DFT results

When Sc2GeSb (R-3m) (on the lattice of Sc2SnSb) is calculated with PBEsol (remark: without LO-TO splitting), the top zone-centre optical mode is 223 cm⁻¹.

We ran PBEsol0 on Ni2GeO4 (Fd-3m) (-1% biaxial strain in the (001) plane) (remark: without LO-TO splitting) and found that its top zone-centre optical mode is 800 cm⁻¹.

When SnHf2S2Se4 (C2) is calculated with r²SCAN+D3(BJ) (remark: without LO-TO splitting), the top zone-centre optical mode is 298 cm⁻¹.

When YRhPO (P4/nmm) is calculated with PBEsol (remark: without LO-TO splitting), the top zone-centre optical mode is 505 cm⁻¹.

We ran r²SCAN on In2Al3N4Sb (R3m) (remark: without LO-TO splitting) and found that its top zone-centre optical mode is 776 cm⁻¹.

When B3 ZnO (+1.2% uniaxial strain parallel to [001]) is calculated with PBEsol (remark: without LO-TO splitting), the top zone-centre optical mode is 389 cm⁻¹. As measured, unstrained ZnO (P63mc) has a highest zone-centre phonon of 551.7 cm⁻¹ (single crystal, 10 K, inelastic neutron scattering).

When Zr4Ta4AgAu3 (I4mm) is calculated with r²SCAN (remark: without LO-TO splitting), the top zone-centre optical mode is 197 cm⁻¹.

We ran HSE12s on Ti2NbV2Fe (C2/m) (remark: without LO-TO splitting) and found that its top zone-centre optical mode is 393 cm⁻¹.

When CdMg4O5 (I-4m2) is calculated with PBEsol (remark: without LO-TO splitting), the top zone-centre optical mode is 634 cm⁻¹.

When Cd2Hg2SeTe3 (R3m) is calculated with Stillinger-Weber (force field) (remark: without LO-TO splitting), the top zone-centre optical mode is 236 cm⁻¹.

We ran PBEsol on Hf2Sn (I4/mmm) (remark: without LO-TO splitting) and found that its top zone-centre optical mode is 152 cm⁻¹.

When GaCl3 (P-1) (at p = 3 GPa) is calculated with SevenNet-0+D3(BJ) (machine-learned potential) (remark: without LO-TO splitting), the top zone-centre optical mode is 435 cm⁻¹.

We ran r²SCAN+D3(BJ) on Cs2RbAlCl6 (Fm-3m) (remark: without LO-TO splitting) and found that its top zone-centre optical mode is 348 cm⁻¹.

We ran PET-OMat-S (machine-learned potential) on GaAl4As3Sb2 (R3m) (remark: without LO-TO splitting) and found that its top zone-centre optical mode is 357 cm⁻¹.

When ZnAlSiN3 (P2_1) is calculated with PET-MAD-S 1.6 (machine-learned potential) (remark: without LO-TO splitting), the top zone-centre optical mode is 887 cm⁻¹.

When wurtzite AlAs (P63mc) (-1.2% uniaxial strain along [0001]) is calculated with r²SCAN (remark: without LO-TO splitting), the top zone-centre optical mode is 371 cm⁻¹. Experimentally, unstrained AlAs (zinc blende, F-43m) has a highest zone-centre phonon of 363 cm⁻¹ (Raman).

We ran rVV10 on In4Se3S (R3m) (-0.5% uniaxial strain parallel to [11-20]) (remark: without LO-TO splitting) and found that its top zone-centre optical mode is 247 cm⁻¹.

We ran HSE06 on Y6WO12 (R-3) (ε = +2.4% along [0001], all other strain components zero) (remark: without LO-TO splitting) and found that its top zone-centre optical mode is 795 cm⁻¹.

When ScSbNi2O6 (R3) (-1.5% biaxial strain in the (11-20) plane) is calculated with SevenNet-l3i5 (machine-learned potential) (remark: not the ground state; without LO-TO splitting), the top zone-centre optical mode is 678 cm⁻¹. Experiment gives unstrained ScSbNi2O6 (R3) a highest zone-centre phonon of 723 cm⁻¹ (polycrystal, unpolarised Raman).

When BaMgIn2Ge (Imm2) is calculated with PBEsol (remark: without LO-TO splitting), the top zone-centre optical mode is 215 cm⁻¹.

When V2Co3Ni (Cmmm) is calculated with HSE06 (remark: without LO-TO splitting), the top zone-centre optical mode is 328 cm⁻¹.

We ran HSE06 on MgRuGa (Pmmm) (remark: without LO-TO splitting) and found that its top zone-centre optical mode is 313 cm⁻¹.

We ran r²SCAN on CsPbBr3 (R-3c) (remark: without LO-TO splitting) and found that its top zone-centre optical mode is 159 cm⁻¹.

When MgZn4S4Se (Imm2) is calculated with PBEsol (remark: without LO-TO splitting), the top zone-centre optical mode is 395 cm⁻¹.

We ran r²SCAN on TiCuAl2 (P4/mmm) (remark: without LO-TO splitting) and found that its top zone-centre optical mode is 387 cm⁻¹.

When Y3NiAl5 (P-62m) is calculated with PBEsol (remark: without LO-TO splitting), the top zone-centre optical mode is 327 cm⁻¹.

When Nb3Mo3NiAl (Pmm2) is calculated with PET-OMat-S (machine-learned potential) (remark: without LO-TO splitting), the top zone-centre optical mode is 335 cm⁻¹.

We ran PBEsol on Hf2N2Se (P63/mmc) (-0.75% biaxial strain in the (0001) plane) (remark: without LO-TO splitting) and found that its top zone-centre optical mode is 619 cm⁻¹.

When SrS3 (Aea2) is calculated with HSE06 (remark: without LO-TO splitting), the top zone-centre optical mode is 513 cm⁻¹.

When Ti3As4 (I-43d) is calculated with PET-OMat-S (machine-learned potential) (remark: without LO-TO splitting), the top zone-centre optical mode is 231 cm⁻¹.

When WS (I4_1md) (at the lattice parameters of NbS) is calculated with r²SCAN (remark: without LO-TO splitting), the top zone-centre optical mode is 361 cm⁻¹.

When BaGa (R-3m) is calculated with PBEsol (remark: without LO-TO splitting), the top zone-centre optical mode is 213 cm⁻¹.